crystal; space group; method; result; expt.
MgZr6N; P-1, no. 2; DFT-r2SCAN; "principal EFG component Vzz at the Mg site -0.78 ×10²¹ V/m²; EFG asymmetry (Mg) 0.84; Mg quadrupolar coupling constant CQ (absolute value) 3.76 MHz; highest NQR transition frequency for Mg 1.02 MHz; principal EFG component Vzz at the N site 0.98 ×10²¹ V/m²; EFG asymmetry (N) 0.87"; -
Rb2KInSb2; Ibam, no. 72; r2SCAN+rVV10; "average QTAIM charge of Rb 0.75 e; average QTAIM charge of K 0.71 e; average QTAIM charge of In 0.39 e; average QTAIM charge of Sb -1.30 e"; -
FeNiPt; Cm, no. 8; DFT-r2SCAN; "resistivity–mean free path product along the worst axis 11.4 ×10⁻¹⁶ Ω m²; spin polarisation of the current 65 %"; -
SrYPuO6; P-31c, no. 163; r2SCAN+U; "Y 4d orbital occupancy per atom 1.1; centre of gravity of the occupied Y 4d states with respect to the top of the valence band -2.16 eV; Pu 6d orbital occupancy per atom 1.6; centre of gravity of the occupied Pu 6d states with respect to the top of the valence band -3.07 eV; Pu 5f orbital occupancy per atom 4.7; centre of gravity of the occupied Pu 5f states with respect to the top of the valence band -1.72 eV"; -
Y2Pd2Sn; C2/c, no. 15; DFT-r2SCAN; "PDOS(EF) of yttrium 4d orbitals per eV per atom of Y 0.60; PDOS(EF) of palladium 4d orbitals per eV per atom of Pd 0.13; PDOS(EF) of tin 5s orbitals per eV per atom of Sn 0.019; PDOS(EF) of tin 5p orbitals per eV per atom of Sn 0.25"; -
LaPdGe3; I4mm, no. 107; DFT-r2SCAN; "ħω_p (intraband, unscreened) 4.83 eV; lowest unscreened intraband plasma energy over electric-field directions 2.93 eV; lowest plasmon energy 14.83 eV; negative of the ratio of the real to the imaginary part of the permittivity at 633 nm 0.10; solar absorptance of an opaque sample 40 %; daylight transmittance of a 10 nm film 19 %"; -
LaGdNi4In2; Pmm2, no. 25; DFT-r2SCAN; "Gd quadrupolar coupling constant CQ (absolute value) 170 MHz; highest NQR transition frequency for Gd 85.5 MHz"; -
KLi(NH2)2; Pnma; DFT-HSE06; "calculated direct gap Eg^dir 4.14 eV; calculated band gap with SOC 4.14 eV"; -
Ce3Tl; Pm-3m, no. 221; DFT-r2SCAN; volume per atom 29.5 Å^3/atom; volume = 31.46 Å³/atom (diffraction)
AgPb2BrCl4; C2/m, no. 12; r2SCAN+rVV10; "hole mass along an axis tilted 11° from [101] 1.4 m₀; mh* (∥ b) 1.9 m₀; hole mass along an axis tilted 13° from [10−1] 2.7 m₀"; -
Cs2AgAuCl6; Fm-3m, no. 225; r2SCAN+rVV10; "R(450 nm) 4 %; R(550 nm) 9 %; R(633 nm) 22 %; R(650 nm) 24 %"; -
Li2Mn(HPO4)(PO4); P2_1, no. 4; r2SCAN+U; formation energy per atom -2.34 eV per atom; -